DFT results

## Pt in Fm-3m
GGA-PBEsol results
mass per unit volume: 21.56 g cm⁻³
avg. NN distance rNN: 2.770 angstrom
lattice parameter a: 3.917 angstrom
mean bond length between the Pt site and its 12 nearest neighbours: 2.770 angstrom
measured: density 21.4 g/cm³ (at STP), a = 3.92 Å (fcc)

## PbSrZr₂O₆ in P4/mmm
r²SCAN results
formation enthalpy: -3.10 eV/atom

## InScO3 in P3m1, -2.4% biaxial strain in the (11-20) plane
r²SCAN results
V/N: 11.5 Å^3/atom

## W₂CoCu in P4/mmm
r²SCAN results
density of states within about 0.2 eV of the Fermi energy: 0.904 states/eV per atom
mean carrier speed at the Fermi energy: 4.048 10⁵ m/s

## ThCr₂Si₂ in I4/mmm
PET-OMat-S (machine-learned potential) results
V/N: 17.2 Å^3/atom

## WTe₂, free-standing 2D crystal
HSE06@PBE results
EA: 3.11 eV

## PbHg2ZnTe4 in Pmm2, -0.5% biaxial strain in the (001) plane
GGA-PBEsol results
longest Hg bond length in the first coordination shell: 2.927 angstrom
strain perpendicular to the (001) plane: 0.804 %

## NiAuSn₈ in C222, +4.5% strain applied along the [001] axis
GGA-PBEsol results
density of states within about 0.2 eV of the Fermi energy: 0.431 states/eV per atom

## La₂Ag₄TlCd in P4/mmm
GGA-PBE results
formation enthalpy: -0.27 eV/atom

## CuBiPCl in P3m1
PET-MAD-S 1.6+D3(BJ) (machine-learned potential) results
C44: 8.34 GPa
VRH Poisson's ratio: 0.298

## Ag₃Cl₂Br in P6̄m2
MACE-MPA-0 (machine-learned potential) results
formation enthalpy: -0.48 eV/atom

## cubic perovskite CaHfO₃ in Pm3̄m, pressure: 3 GPa
r²SCAN results
V/N: 13.2 Å^3/atom

## ZrGeO4 in I41/a
HSE06@PBE results
theoretical smallest valence-to-conduction band gap at the same k-point: 5.839 eV

## Ta₄OsFe₂Ir in R3̄m, -3.6% strain applied along the [0001] axis
r²SCAN results
V/N: 15.2 Å^3/atom

## AuCl, free-standing 2D crystal, in-plane εxx = εyy = -0.5%
SCAN results
remark: doubtful
hole effective mass mh* harmonically averaged over directions: 0.338 mₑ

## Sr₂BiAsO₆ in I4/m
GGA-PBE results
theoretical band-gap energy: 1.64 eV

## Zr₃Si₃N₈ in R3, keeping the Zr₃Ge₃N₈ lattice
HSE06@PBE results
theoretical smallest valence-to-conduction band gap at the same k-point: 3.144 eV

## ordered Ge₀.₅SiSn₀.₅C in Imm2, pressure: 3 GPa
r²SCAN results
density of states within about 0.2 eV of the Fermi energy: 0.236 states/eV per atom

## W2MoO9 in Cmmm, +3.6% biaxial strain in the (001) plane
GGA-PBE results
V/N: 16.2 Å^3/atom

## BaVP₂O₈ in C2/c
r²SCAN results
net magnetization: 0.08 μB per atom

## ordered PbS₀.₅Se₀.₂₅Te₀.₂₅ in Pm
PBE0@PBE results
theoretical band-gap energy: 1.22 eV

## Ti₄Mo₂AlSn in R3̄m
SevenNet-l3i5 (machine-learned potential) results
VRH shear modulus G: 22.84 GPa
Hill-averaged Young's modulus: 65.15 GPa
C11: 178.9 GPa
C12: 125.6 GPa
C13: 125.8 GPa
C33: 221.4 GPa

## Ga₂AlAs₃ in Cm
MS2 results
remark: doubtful: it includes the strain energy of another functional's geometry
formation enthalpy: -0.43 eV/atom

## ordered In₀.₅Ga₀.₅Te, free-standing 2D crystal
r²SCAN results
remark: doubtful
effective mass of electrons: 0.14 mₑ

## ZrVS4, sheet
GGA-PBEsol results
net magnetization: 0.17 μB per atom

## TiNbO₄ in I4̄m2, biaxially strained by +1.6% in the (001) plane, cell otherwise fixed
GGA-PBEsol results
density of states within about 0.2 eV of the Fermi energy: 0.619 states/eV per atom
spin polarization around the Fermi energy: 71.03 %
maximum local spin moment: 0.362 Bohr magnetons

## Be2Os in P63/mmc
SCAN results
density of states within about 0.4 eV of the Fermi energy: 0.485 states/eV per atom

## ScAl₂InO₆ in R3
r²SCAN results
V/N: 10.0 Å^3/atom

## BaSrGe2O6 in P4/mmm
rigid-ion Morse (force field) results
remark: without LO-TO splitting
top zone-centre optical mode: 724 cm⁻¹

## RuCuAl₄ in P4/mmm, -1.5% biaxial strain parallel to (110)
PET-OMAD-S (machine-learned potential) results
V/N: 16.1 Å^3/atom

## ordered Ga₀.₅Al₁.₅O₃ in Cm, +1.5% biaxial strain parallel to (001)
GGA-PBEsol results
remark: doubtful
hole effective mass mh* harmonically averaged over directions: 4.463 mₑ

## KCuZrS3 in Cmcm, +2% biaxial strain in the (100) plane
LDA results
V/N: 20.5 Å^3/atom